Compound & Symmetry & System & Functional & Result & experiment \\
\hline
Y3ScO6 & Ia-3 & - & DFT-HSE06 & formation energy -3.70 eV atom⁻¹ & - \\
beta-In2Se3 & R-3m & - & rev-vdW-DF2 & average volume per atom 25.5 Å^3/atom & volume 27.85 Å³/atom (diffraction) \\
Ag3AsS4 & Pmn21 & - & DFT-HSE06 & calculated band gap 1.72 eV & - \\
TiRe3 & P4/mmm & - & DFT-r2SCAN & mean E_vac for a set of vacancies 2.07 eV & - \\
Pd6CuSn2 & P42/mnm & - & DFT-r2SCAN & density ρ 11.12 g/cm^3; signed distance to the hull of all other phases (positive above) 5 meV/atom; E_coh per atom 4.33 eV atom⁻¹; N(EF) 0.39 per eV per atom & - \\
CsCl-type MgPd & Pm-3m & - & DFT-r2SCAN & average volume per atom 15.7 Å^3/atom & volume 15.78 Å³/atom (diffraction) \\
gamma-LiAlO2 & - & - & G0W0 from r2SCAN & one-shot GW band gap 8.29 eV & - \\
InB3O6 & C2 & - & DFT-HSE06 & calculated direct gap Eg^dir 5.59 eV; calculated SOC-corrected band gap 5.29 eV; density ρ 3.36 g/cm^3; signed distance to the hull of all other phases (positive above) 18 meV/atom & - \\
Y12Cu5In(111) & Immm & - & DFT-r2SCAN & vacuum work function 3.27 eV & - \\
GaSnO2 & R-3m & - & linear response in r2SCAN & e-ph coupling parameter λ from the r²SCAN meta-GGA 0.36 & - \\
Mg6CdHf(BO3)6 & R-3 & O(i) & DFT-r2SCAN & single-atom oxygen binding energy in the host -0.60 eV; change in cell volume induced by one extra oxygen atom -18.2 Å³; change in total magnetic moment of the cell on adding one O atom 0.00 μB & - \\
Gd3YO6(21-34) & R-3 & - & r2SCAN+rVV10 & VBM depth below vacuum 4.55 eV & - \\
Nb5SiB2 & I4/mcm & (112) surface & DFT-r2SCAN & vacuum work function 3.35 eV & - \\
Fe7Co2 & P-3m1 & - & DFT-r2SCAN & compression modulus 195 GPa & - \\
CuSn2Sb3 & Cc & compare: mixture & PBEsol against the same mixture relaxed again & PBEsol energy relative to the mixture of competing phases 82 meV/atom & - \\
SrZnB2O5 & C2 & - & DFT-r2SCAN & formation energy -2.61 eV atom⁻¹ & - \\
Mg3Rh4As(321) & Im-3m & - & DFT-r2SCAN & surface energy γ 1.73 J/m2 & - \\
CoSn8 & P-62m & - & r2SCAN+rVV10 & density ρ 7.53 g/cm^3; signed distance to the hull of all other phases (positive above) 128 meV/atom; E_coh per atom 3.51 eV atom⁻¹; N(EF) 0.53 per eV per atom & - \\
Sc2GeSe & R-3m & - & r2SCAN+rVV10 & formation energy -1.45 eV atom⁻¹ & - \\
V40BeC16 & P1 & without spin polarization & DFT-r2SCAN & average volume per atom 10.6 Å^3/atom & - \\
YWN2 & P-1 & - & DFT-HSE06 & calculated band gap 0.36 eV & - \\
CaSe3 & P-421m & - & the study of doping limits (r2SCAN, against HSE06's band edges) & EC − EF at the n-type doping limit 0.99 eV & - \\
MgIn2Se2S2 & R-3m & - & DFT-r2SCAN & r2SCAN-calculated ε_inf 5.56 & - \\
Mg2In2S5 & P-3m1 & - & DFT-HSE06 & net magnetization 0.00 Bohr magnetons per atom & - \\
InSbTe4 & C2/m & - & optB86b-vdW & net magnetization 0.00 Bohr magnetons per atom & - \\
Mn3Pt & P-4m2 & - & DFT-r2SCAN & maximum atomic magnetic moment μ_max 3.86 μB; net magnetization 0.00 T; absolute value of the spin polarization at EF 0.00 %; energy by which FM order is favored over the best competing order -234 meV per magnetic atom & Mn3Pt (Cu3Au type, Pm-3m): ordered moment 3 μB (for Mn, 77 K, atomically ordered) \\
wurtzite ZnTe & P63mc & interstitial Cl & the study of a defect in DD-RSH-CAM (with r2SCAN+rVV10's lattice and size correction) & depth of the defect donor level below the conduction band edge (DD-RSH-CAM functional) 2.18 eV; DD-RSH-CAM acceptor ionisation energy of the defect, measured from the valence band edge 0.65 eV; deepest defect level from the nearest band edge (DD-RSH-CAM) 0.65 eV & - \\
Fe5GeB2 & I4/mcm & interstitial Co & DFT-r2SCAN & change in cell volume induced by one extra cobalt atom 14.6 Å³; change in total magnetic moment of the cell on adding one Co atom 1.07 μB & - \\
In2AsSe & P-3m1 & without spin polarization & r2SCAN+rVV10 & average volume per atom 29.1 Å^3/atom & - \\
Sc3AlC2 & P63/mmc & - & DFT-r2SCAN & rigidity modulus 41 GPa; Young's modulus E 106 GPa & - \\
monoclinic NbTe2 & C2/m & - & DFT-r2SCAN & net magnetization 0.00 Bohr magnetons per atom & - \\
Er2OsAl3 & P63/mmc & - & DFT-r2SCAN & transport spin polarization (negative if minority spins dominate) 0.00 %; ωp,min over all directions 2.48 eV; maximum plasma frequency over all directions 2.61 eV; resistivity–mean free path product 24.3 10⁻¹⁶ Ω m²; ρ0λ along the optimal transport axis 23.0 10⁻¹⁶ Ω m²; (ρλ)_max (worst axis) 27.5 10⁻¹⁶ Ω m² & - \\